Computed values

| Compound | Space group | Case | Theory | Remark | Result | measured |
|---|---|---|---|---|---|---|
| SrMg2Sn2 | I4/mmm | - | DFT-LDA | - | DOS near EF (about ±0.2 eV) 0.369 states/eV per atom | - |
| orthorhombic Al₂AsIn₂P₃ | Cmm2, #35 | - | PET-OMat-S+D3(BJ) (machine-learned potential) | - | maximum phonon frequency at Γ (simulation cell) 413.4 cm^-1 | - |
| tetragonal AgAuInPd | I-4m2, #119 | - | AM05 | - | formation energy -0.3 eV per atom | - |
| orthorhombic CsO | Immm, #71 | - | DFT (PBEsol) | - | a-axis lattice constant 4.289 Å; cell parameter along the b axis 6.359 Å; cell parameter along the c axis 7.446 Å; ρ_calc 4.870 g cm⁻³; ⟨dNN⟩ 2.205 Å | a = 4.322, b = 6.43, c = 7.517 Å (diffraction, on the paper's own axes), density 4.74 g/cm³ (powder, X-ray density) |
| B2PAs | P-4m2 | at 16 GPa | r2SCAN+D3(BJ)-ATM | - | low-frequency dielectric constant 9 | - |
| PdTeSe4 | P2/m | - | DFT (PBEsol) | - | formation energy -0.2 eV per atom | - |
| mohite (Cu₂S₃Sn) | - | -1% uniaxial deformation along [001] | HISS | - | V/N 20 A^3/atom | unstrained Cu2S3Sn (Cc): volume 20.11 Å³/atom (diffraction) |
| tetragonal Cu₂GeMgSe₄ | I-42m, #121 | - | evGW0@r2SCAN | - | calculated min. direct gap 0.933 eV | - |
| Ge3SnC4 | Pm | - | r2SCAN meta-GGA | without LO-TO splitting | highest-frequency Γ mode without LO–TO splitting 1094 cm^-1 | - |
| monoclinic PtS₃SeW | Cm, #8 | - | optB86b-vdW | doubtful: it includes the strain energy of another functional's geometry | formation energy -0.4 eV per atom | - |
| rhombohedral Al₄Pt₂Ru | R-3m, #166 | +1% uniaxial deformation along [0001] | r2SCAN meta-GGA | - | V/N 15 A^3/atom | - |
| rhombohedral BrCd₄IN₂ | R-3m, #166 | - | r2SCAN+SOC | - | V/N 20 A^3/atom | - |
| Hf2TiN2 | R-3m | +3.38% shear strain between [0001] and [1-100] | HSE06 hybrid DFT | - | calculated band gap Eg 0.0 eV | - |
| T2-Al₂C₂Mg | - | - | r2SCAN meta-GGA | - | V/N 11 A^3/atom | volume 11.49 Å³/atom (298 K, diffraction) |
| hexagonal MoP | P-6m2, #187 | under +2.25% shear between [11-20] and [1-100] | r2SCAN+D3(BJ)-ATM | - | DOS near EF (about ±0.2 eV) 0.370 states/eV per atom; Fermi-surface average of vF 6.419 10⁵ m/s; Drude ħω_p (rms average over x, y and z) 5.535 eV; bulk resistivity × MFP, directional mean 11.39 10⁻¹⁶ Ω m²; E(ε) − E(0) 2.748 meV per atom; σ_shear 2.718 GPa | - |
| orthorhombic IrPtRuV | Pmmm, #47 | - | r2SCAN-L | - | DOS near EF (about ±0.2 eV) 0.567 states/eV per atom; Fermi-surface average of vF 4.643 10⁵ m/s | - |
| orthorhombic Al₄AsSb₃ | Pmm2, #25 | - | DFT-LDA | - | polycrystalline shear wave velocity 2.846 km/s; ΘD (elastic) 314.8 K | - |
| tetragonal Fe₂NiTa | P4/mmm, #123 | at 2.5 GPa | WC | - | V/N 12 A^3/atom | - |
| orthorhombic Bi₂S₃ | - | - | HSE06+D3(BJ) | - | V/N 24 A^3/atom | volume 25.35 Å³/atom (diffraction) |
| hexagonal N₂W | P-6m2, #187 | - | DFT (PBEsol) | without LO-TO splitting | highest-frequency Γ mode without LO–TO splitting 1092 cm^-1 | - |
| triclinic Ag₄S₅Se₃Si₂Zn₂ | P1, #1 | +3% uniaxial deformation along [100] | PET-OMAD-S (machine-learned potential) | - | V/N 22 A^3/atom | - |
| orthorhombic CuPtZn₂ | Cmmm, #65 | - | HISS | - | DOS near EF (about ±0.2 eV) 0.254 states/eV per atom; Fermi-surface average of vF 10.27 10⁵ m/s | - |
| tetragonal CuInNb₄ | I422, #97 | - | r2SCAN meta-GGA | - | a-axis lattice constant 6.409 Å; cell parameter along the c axis 5.211 Å; ρ_calc 8.533 g cm⁻³; ⟨dNN⟩ 2.661 Å; average distance between In and its 10 nearest neighbours 2.738 Å | - |
| tetragonal Ag₂Zn | I4/mmm, #139 | -1.2% biaxial strain parallel to (100) | r2SCAN meta-GGA | without LO-TO splitting | highest-frequency Γ mode without LO–TO splitting 170 cm^-1 | - |
| monoclinic AsCa₄Mg₂Sb₃ | Cm, #8 | - | mBEEF | - | harmonic average of the effective mass of holes over crystal directions 0.407 m0 | - |
| tetragonal SnSr₄Te₅ | I4/mmm, #139 | +1.5% uniaxial deformation along [001] | r2SCAN meta-GGA | - | V/N 37 A^3/atom | - |
| trigonal Mg₂O₃Zn | P3m1, #156 | at 3 GPa | DFT (PBEsol) | without LO-TO splitting | highest-frequency Γ mode without LO–TO splitting 648 cm^-1 | - |
| tetragonal O₂Ru | P4₂/mnm, #136 | - | r2SCAN meta-GGA | - | basal-plane resistivity due to electron-phonon scattering at 300 K 30.21 micro-ohm cm; ρc (phonon-limited, 300 K) 36.15 micro-ohm cm; λ 0.626; electronic MFP λe (T = 300 K) 5.485 nm | resistivity 35 μΩ cm (rutile, single crystal, 295 K), resistivity 36 μΩ cm (along c, 295 K, AC four-probe) |
| tetragonal BaGa₂GeMn | P4/mmm, #123 | +1.2% biaxial strain parallel to (100) | MACE-MPA-0 (machine-learned potential) | - | E(ε) − E(0) 2.883 meV per atom; half-trace of the in-plane stress tensor (compression negative) 1.677 GPa | - |
| monoclinic PtS₄Se₂Sn₂ | C2/m, #12 | -1% biaxial strain parallel to (100) | rev-vdW-DF2 | - | E(ε) − E(0) 0.999 meV per atom; half-trace of the in-plane stress tensor (compression negative) -0.703 GPa | - |
| tetragonal AgMgRbTe₂ | I-4m2, #119 | - | DFT-LDA | - | electron effective mass m* 0.15 m0 | - |
| trigonal Ge₂SeSnTe₂ | P3m1, #156 | - | SCAN+rVV10 | - | V/N 27 A^3/atom | - |